Calculated properties

* Sr₃CaCu₂ (space group P4/mmm, #123): GGA-PBEsol (remark: without LO-TO splitting) highest Γ-point phonon frequency 135 1/cm
* chalcopyrite zinc tin nitride: GGA-PBEsol (remark: without LO-TO splitting) highest Γ-point phonon frequency 640 1/cm
* Nb2Se3Te (space group P-6m2): r2SCAN+D3(BJ) (remark: without LO-TO splitting) highest Γ-point phonon frequency 291 1/cm
* L12 Cu₃Al (space group Pm3̄m, #221): r²SCAN (remark: without LO-TO splitting) highest Γ-point phonon frequency 304 1/cm
* Ga2Te5 (space group I4/m), +1.5% uniaxial strain along [100]: HSE12 (remark: without LO-TO splitting) highest Γ-point phonon frequency 240 1/cm
* WMoVC₃ (space group P6̄, #174): r²SCAN (remark: without LO-TO splitting) highest Γ-point phonon frequency 669 1/cm
* InAl₃N₄ (space group Amm2, #38): r²SCAN (remark: without LO-TO splitting) highest Γ-point phonon frequency 758 1/cm
* Cd3ZnTe4 (space group Amm2), +3% uniaxial strain along [100]: HSE (remark: without LO-TO splitting) highest Γ-point phonon frequency 161 1/cm
* layered LiMoO2 (space group R-3m), at 4 GPa: HSE12s (remark: without LO-TO splitting) highest Γ-point phonon frequency 712 1/cm
* Ru₂RhAl₃ (space group Cmmm, #65), lattice parameters set to Ru₂NiAl₃ values: GGA-PBEsol (remark: without LO-TO splitting) highest Γ-point phonon frequency 376 1/cm
* Ca₂AuN (space group R3m, #160): PET-MAD-S 1.6 (machine-learned potential) (remark: without LO-TO splitting) highest Γ-point phonon frequency 397 1/cm
* Al2Te5 (space group Cmc21): HSE06+D3 (remark: without LO-TO splitting) highest Γ-point phonon frequency 393 1/cm
* YRhH6 (space group R-3m): GGA-PBEsol (remark: without LO-TO splitting) highest Γ-point phonon frequency 2001 1/cm
* Cd₂PbS₂Te (space group P3m1, #156): PBEsol+D3 (remark: without LO-TO splitting) highest Γ-point phonon frequency 291 1/cm
* rutile tin dioxide, +1.5% equibiaxial strain in (100): GGA-PBEsol (remark: without LO-TO splitting) highest Γ-point phonon frequency 721 1/cm [experimental value: unstrained SnO2 (rutile, P42/mnm): highest zone-centre phonon = 779.2 cm⁻¹ (powder, Raman)]
* PbHgS₂ (space group Pmc2₁, #26), lattice parameters set to CdHgS₂ values: r²SCAN (remark: without LO-TO splitting) highest Γ-point phonon frequency 296 1/cm
* V₆Nb (space group R3̄, #148), lattice parameters set to Ta₆Nb values: MACE-MPA-0 (machine-learned potential) (remark: without LO-TO splitting) highest Γ-point phonon frequency 114 1/cm
* MgZnSn (space group F4̄3m, #216): PET-OMat-S (machine-learned potential) (remark: without LO-TO splitting) highest Γ-point phonon frequency 177 1/cm
* Cu3Ti-type Cu₃Sn, shear strain of +3% between the [010] and [100] directions: r²SCAN (remark: without LO-TO splitting) highest Γ-point phonon frequency 221 1/cm
* Au₂HgSiTe₄ (space group I4̄2m, #121): PBEsol+U (remark: without LO-TO splitting) highest Γ-point phonon frequency 324 1/cm
* rhombohedral β-CuCNS, +1% axial strain in the [112̄0] direction: r²SCAN (remark: without LO-TO splitting) highest Γ-point phonon frequency 2200 1/cm [experimental value: unstrained CuCNS (3-layer polytype, R3m): highest zone-centre phonon = 2173 cm⁻¹ (powder, Raman)]
* K₂Ca₂PAs (space group P4mm, #99): GGA-PBEsol (remark: without LO-TO splitting) highest Γ-point phonon frequency 244 1/cm
* LaInGe (space group C2/m, #12): GGA-PBEsol (remark: without LO-TO splitting) highest Γ-point phonon frequency 166 1/cm
* Ta2TiN3 (space group Cm): GGA-PBEsol (remark: without LO-TO splitting) highest Γ-point phonon frequency 637 1/cm
* Ti₃In (space group I4/mmm, #139), +2% axial strain in the [001] direction: HSE (remark: without LO-TO splitting) highest Γ-point phonon frequency 286 1/cm
* CsVI₆ (space group C2/m, #12): GGA-PBEsol (remark: without LO-TO splitting) highest Γ-point phonon frequency 175 1/cm
* GaAl₃As₄ (space group P3m1, #156): GFN1-xTB (tight binding) (remark: without LO-TO splitting) highest Γ-point phonon frequency 361 1/cm
* Mg₂CuGaSe₄ (space group I4̄2m, #121): r²SCAN (remark: without LO-TO splitting) highest Γ-point phonon frequency 304 1/cm
* CsRbK2OI2 (space group I4mm): PET-MAD-S 1.6 (machine-learned potential) (remark: without LO-TO splitting) highest Γ-point phonon frequency 259 1/cm
* TaNbCo₄Al₆ (space group I4/mmm, #139), lattice parameters set to TaNbRh₄Al₆ values: r²SCAN (remark: without LO-TO splitting) highest Γ-point phonon frequency 350 1/cm
* CrTiSiC3 (space group P3m1), on the lattice of WTiSiC3: GGA-PBEsol (remark: without LO-TO splitting) highest Γ-point phonon frequency 708 1/cm
* InAl3As2Sb2 (space group R3m): PET-OMAD-S (machine-learned potential) (remark: without LO-TO splitting) highest Γ-point phonon frequency 348 1/cm